Computed values

According to PET-OMAD-S (machine-learned potential), wurtzite GaP [P63mc] has a cell volume per atom of 20.1 A^3/atom. In the lab, GaP (F-43m) shows a volume of 20.24 Å³/atom (diffraction). According to r2SCAN, Zr [Fm-3m] has a near-Fermi-level density of states (DOS, window half-width ≈ 0.4 eV) of 1.409 states/eV per atom, a polycrystalline shear modulus in the Voigt-Reuss-Hill approximation of 35.37 GPa, a modulus of elasticity (Hill average) of 93.79 GPa, a second-order elastic constant C11 of 148.1 GPa, a second-order elastic constant C12 of 44.56 GPa and a second-order elastic constant C13 of 76.55 GPa. Measurements on Zr (hcp, P63/mmc) find a Young's modulus of 96 GPa. Measurements on Zr (α (hcp), P63/mmc) find a shear modulus of 36 GPa. According to PBEsol, In4N2AsSb [P-4m2] has a cell volume per atom of 22.4 A^3/atom. According to PET-OMat-S (machine-learned potential), V5Ir [Cmmm] (at 8 GPa) has a cell volume per atom of 13.0 A^3/atom. According to HSE06, AlCu6Ti5 [Immm] has a cell volume per atom of 14.3 A^3/atom. At the r2SCAN level, Ir3Pt4Cu [P4/mmm] shows a calculated bandgap energy of 0.00 eV. At the PET-MAD-S 1.6 (machine-learned potential) level, GaAl6ScP8 [P3m1] shows a cell volume per atom of 21.2 A^3/atom. At the MACE-MPA-0 (machine-learned potential) level, SrK2O2 [P-3m1] shows a cell volume per atom of 24.9 A^3/atom.